First-principles data

MACE-MPA-0 (machine-learned potential) run on Mg3ZnO4 (Pm-3m) finished: shear modulus (Hill average) = 99.90 GPa, Young's modulus (Hill average) = 247.1 GPa, energy relative to the R-3m structure = -6.78 meV/atom
DFT (PBE) run on ordered W0.5Mo0.5S2, sheet, uniaxial ΔL/L_0 = +1% along the in-plane direction orthogonal to a shortest lattice vector finished: electron affinity = 4.24 eV
GFN1-xTB (tight binding) run on ordered Si0.5Ge0.5 (No. 8), at 3 gigapascals finished: volume = 23.0 Å³/atom
DFT (PBEsol) run on zinc-blende boron phosphide finished: hole mass (harmonic mean over directions) = 0.276 m_e
WC run on B2 RuGa (No. 221) (remark: without LO-TO splitting) finished: highest zone-center phonon frequency = 218 cm-1
B3LYP run on Ca2VN3 (No. 15), at 2 gigapascals finished: calculated smallest direct gap = 3.332 eV
DFT (PBE) run on Al3AsSb2 (P3m1) finished: shear modulus (Hill average) = 30.56 GPa, Young's modulus (Hill average) = 77.02 GPa, elastic constant C11 = 97.41 GPa, elastic constant C12 = 35.01 GPa, elastic constant C13 = 25.39 GPa
GW (G0W0@LDA) run on cubic BaTiO3 (Pm-3m) finished: calculated band gap = 3.08 eV; vs measured: band gap = 3.41 eV (thermal gap from high-temperature equilibrium conductivity (above 600 C), conductivity minimum vs PO2)
DFT (PBE) run on ordered Ga0.5Al0.5N (No. 156), -1% biaxial strain parallel to (0001) finished: strain normal to the (0001) plane = 0.486 %
r2SCAN meta-GGA run on HfNb3O8 (No. 12) finished: volume = 12.0 Å³/atom
DFT (PBEsol) run on ordered Sn0.75Si0.25O2 (No. 12), (001) biaxial strain, ε_∥ = +1%, ε_⊥ = 0 finished: hole mass (harmonic mean over directions) = 1.487 m_e, energy relative to the unstrained cell = 2.945 meV/atom, mean in-plane stress, positive in tension = 4.728 GPa
PET-OMat-S (machine-learned potential) run on InAlSe3 (No. 194) finished: lowest optical phonon at the zone centre (negative if imaginary) = -91.79 cm⁻¹
r2SCAN meta-GGA run on RuPd2NiSi4 (No. 6), ε_[100] = +2.4%, uniaxial finished: calculated band gap = 0.00 eV
DFT (PBEsol) run on Mo7CrN8 (No. 156), (0001) biaxial strain, ε_∥ = +3.6%, ε_⊥ = 0 finished: mean distance to the nearest neighbour = 2.124 Å, shortest distance from Cr to its first shell of neighbours = 2.054 Å, longest distance from Cr to its first shell of neighbours = 2.254 Å
DFT (PBE) run on MgO (Fm-3m), +2.4% biaxial strain in the (111) plane finished: mean electronic relative permittivity = 3.224, long-wavelength refractive index (mean over directions) = 1.795, birefringence (extraordinary less ordinary index) = -0.014; vs measured: unstrained MgO (Fm-3m): refractive index = 1.7 (at 2200 nm, 298 K); unstrained MgO (cubic, Fm-3m): electronic permittivity = 2.964
DFT-LDA run on LiIrIn2 (No. 225) finished: volume = 16.4 Å³/atom; vs measured: volume = 16.88 Å³/atom (diffraction)
r2SCAN meta-GGA run on Nb2Ti3N5 (No. 139) finished: formation energy = -1.65 eV/atom
SevenNet-l3i5 (machine-learned potential) run on Hf2CoNi3Si4 (No. 21) finished: volume = 13.6 Å³/atom
PBE+D3(BJ) run on 2H-tungsten diselenide, +3% biaxial strain parallel to (0001) finished: lattice constant a = 3.379 Å, lattice constant c = 12.65 Å, density = 9.076 g/cm³, mean distance to the nearest neighbour = 2.555 Å, shortest distance from Se to its first shell of neighbours = 2.555 Å, longest distance from Se to its first shell of neighbours = 2.555 Å; vs measured: unstrained WSe2 (P63/mmc): density = 9.32 g/cm³; unstrained WSe2 (hexagonal, P63/mmc): a = 3.29, c = 12.95 Å
DFT (PBEsol) run on MgSiNSb (No. 156), ε_[0001] = -1%, uniaxial finished: energy relative to the unstrained cell = 0.699 meV/atom, uniaxial stress, positive in tension = -1.138 GPa
DFT (PBEsol) run on rhombohedral BiFeO3 (R3c), +2% uniaxial strain along [0001] finished: volume = 12.3 Å³/atom; vs measured: unstrained BiFeO3 (R3c): volume = 12.47 Å³/atom (295 K, diffraction)
DFT (PBEsol) run on FePtPdNi (No. 160), +1% biaxial strain parallel to (10-10) finished: strain normal to the (10-10) plane = -0.827 %
DFT (PBEsol) run on ZrNb2MoN4 (No. 8) finished: density of states within about 0.2 eV of the Fermi level = 0.306 states/eV per atom
PET-OMat-S (machine-learned potential) run on ZnSiO3 (R3c) finished: shear modulus (Hill average) = 135.8 GPa, Young's modulus (Hill average) = 340.5 GPa, elastic constant C11 = 474.2 GPa, elastic constant C12 = 176.5 GPa, elastic constant C13 = 108.2 GPa, elastic constant C33 = 370.6 GPa